DFT results

According to GGA-PBEsol, BaZn2GaSi [I4mm] (remark: without LO-TO splitting) has an ω_max(Γ) of 274 1/cm.
At the GGA-PBEsol level, LiLaCoAl2 [P4/mmm] shows a formation energy per atom of -0.26 eV/atom.
According to PBEsol+D3(BJ), Al2S2Se [Cc] has an atomic volume of 21.4 Å³/atom.
According to PET-MAD-S 1.6+D3(BJ) (machine-learned potential), LiTaRuGe [F-43m] has a Hill shear modulus of 77.67 GPa, a Hill Young's modulus EH of 205.0 GPa, a C11 of 244.1 GPa, a C12 of 162.3 GPa, a C44 of 119.2 GPa and a Poisson's ratio (Hill) of 0.320.
At the HSE level, Sr2ZrTiN4 [P4mm] shows a calculated lowest direct bandgap of 2.031 eV.
According to r2SCAN+D3(BJ), 4H-stannic sulfide [P6_3mc] (at 1.5 GPa) has a (V − V0)/V0 of -4.447 %.
At the GGA-PBEsol level, ZrPtCoAl [F-43m] (remark: not the ground state) shows an atomic volume of 15.2 Å³/atom.
At the r2SCAN+SOC level, ordered GaP0.4As0.2Sb0.4 [I-4m2] shows an electron effective mass m* of 0.07 m0.
According to GGA-PBEsol, Cs2Na2Mg4AsP3 [I4mm] has a B0 of 23 GPa.
At the SevenNet-0 (machine-learned potential) level, trichromium silicide (Cr3Si) [Pm-3n] shows an atomic volume of 11.5 Å³/atom. Experiment gives Cr3Si (Pm-3n) a volume of 11.81 Å³/atom (diffraction).
According to GGA-PBEsol, Cd3Se2Te [C2] (on the lattice of Hg3Se2Te) has a nearest-neighbor distance averaged over all atoms of 2.686 Å and an average distance from the Cd site to the atoms in its nearest-neighbour shell of 2.735 Å.
According to SCAN, LaSb2O4I [P4/mmm] has an atomic volume of 18.3 Å³/atom.
At the mBEEF level, GdGa3O6 [C2/m] (remark: doubtful: it includes the strain energy of another functional's geometry) shows an energy relative to the composition-weighted average of Ga2O3 and Gd2O3 in their C2/m forms of 57.33 meV/atom.
At the MACE-MPA-0 (machine-learned potential) level, LaZrCo2Sn2 [P-3m1] (on the lattice of LaZrCo2Ge2) (remark: without LO-TO splitting) shows an ω_max(Γ) of 231 1/cm.
At the r2SCAN-L level, ordered Mg0.5Cd0.5O [R3m] (at 4 GPa) shows an atomic volume of 13.6 Å³/atom.
At the PET-OMAD-S (machine-learned potential) level, BaLaIr2Ge2 [P4mm] shows a B0 of 63 GPa.